First-principles data

Measurements on SnSe (orthorhombic (GeS-type, Pnma)) find an electron affinity of 4.03 eV ((100) face, photoemission plus optical absorption). When the (001) surface of rock salt tin monoselenide (Fm-3m) (6.0-Å-thick slab) is calculated with r2SCAN meta-GGA, the E_vac − E_CBM is 3.33 eV.

We ran DFT (PBE) on the (0001) surface of quartz-type germania (9.6-Å-thick slab) and found that its E_vac − E_CBM is 4.93 eV.